Calculated properties

Crystal; Space group; System; lab value; Theory; Remark; Result
CdZn3Se4; Pmm2; -; -; PBE+D3; -; average electron effective mass 0.08 m0
2H-GaP; -; -; GaP (F-43m): volume = 20.24 Å³/atom (diffraction); GGA-PBEsol; -; cell volume per atom 20.1 Å^3/atom
Na2CuSi2O6; P21/c, monoclinic; fixed Na2CuC2O6 cell; -; PBE+U+D3(BJ); -; largest on-site spin moment 0.637 μ_B
ScV2N2Br; P-6m2; -; -; PET-OMat-S (machine-learned potential); without LO-TO splitting; highest Γ-point phonon frequency 500 cm^-1
Cu2InGaO4; P-3m1, trigonal; -; -; DFT-LDA; without LO-TO splitting; highest Γ-point phonon frequency 744 cm^-1
Ga4Al2SbPAs4; C2, monoclinic; (001) plane strained biaxially by +1%; -; DFT-LDA; -; calculated band gap Eg 0.41 eV
Y2MnAlO6; P4/mmm, tetragonal; -; -; DFT-LDA; -; near-EF spin polarization -79.99 %
Hf2Zr2CN3; Imm2, orthorhombic; (010) plane strained biaxially by -2%; -; GGA-PBEsol; -; "unit-cell edge length a 4.457 Å; lattice constant b 4.585 Å; cell length c 8.942 Å; theoretical density 10.79 g cm⁻³; average nearest-neighbor distance 2.210 Å; shortest C–X distance (X in the first shell) 2.192 Å"
GeSe; Cmcm; -; GeSe (orthorhombic, Pnma): band gap = 1.1 eV (indirect); LDA+SOC; -; calculated band gap Eg 0.29 eV
WSeTe; P63mc; -; -; rVV10; -; "theoretical density 9.070 g cm⁻³; average nearest-neighbor distance 2.646 Å; unit-cell edge length a 3.472 Å; cell length c 13.69 Å; mean distance d_avg of the 6 nearest atoms from the W site 2.674 Å"
SnSiO4; P21; -; -; GGA-PBEsol; -; cell volume per atom 14.7 Å^3/atom
Ag3In; Cmmm; -; -; DFT-LDA; -; electronic density of states near the Fermi level (within about 0.2 eV) 0.270 states/eV per atom
CsRbAg2F6; P4/mmm, tetragonal; P4/mmm-type order, 67% pairs of dissimilar atoms; -; GGA-PBEsol; doubtful: the cells may differ in a second way, such as a distortion that only some of them made, so their differences needn't come from the stated change; cell volume per atom 16.6 Å^3/atom
AlB2-type HfB2; P6/mmm; -; volume = 9.90 Å³/atom (diffraction); PET-MAD-S 1.6 (machine-learned potential); -; cell volume per atom 9.8 Å^3/atom
ordered W0.5Mo0.5Se2; P-6m2, hexagonal; -; -; rev-vdW-DF2; without LO-TO splitting; highest Γ-point phonon frequency 343 cm^-1
Ba3Ti2SnO9; P4/mmm; +2.4% biaxial strain in the (100) plane; -; r²SCAN; doubtful; directional harmonic mean hole mass ⟨1/mh*⟩⁻¹ 1.295 m0
Ag8SnSe6; Pmn21; +1.5% biaxial strain in the (001) plane; -; GGA-PBE; -; "maximum distance from Se to its first-shell neighbors 2.932 Å; strain perpendicular to the (001) plane -2.116 %"
quartz (SiO2); P3121, trigonal; (0001) plane strained biaxially by +0.75%; -; GGA-PBEsol; -; strain perpendicular to the (0001) plane -0.082 %
β-Cu2HgI4; -; -; -; DFT-LDA; -; formation enthalpy -0.50 eV per atom
Mg4Mn6O13; I-43m; -; -; PBE+U; -; formation enthalpy -2.06 eV per atom
Rb2Co3MnF12; R-3m, rhombohedral; -; -; r²SCAN; -; largest on-site spin moment 3.300 μ_B
BaTl2; P6/mmm, hexagonal; -; -; PBE+D3(BJ); doubtful: it relaxed to a cell whose proportions differ from the given one's by over 8%; formation enthalpy -0.36 eV per atom
KLiTe; P4/nmm; -1.5% biaxial strain in the (001) plane; -; WC; -; average electron effective mass 0.24 m0
GaAlO3; R-3, rhombohedral; -; -; GGA-PBE; -; cell volume per atom 9.4 Å^3/atom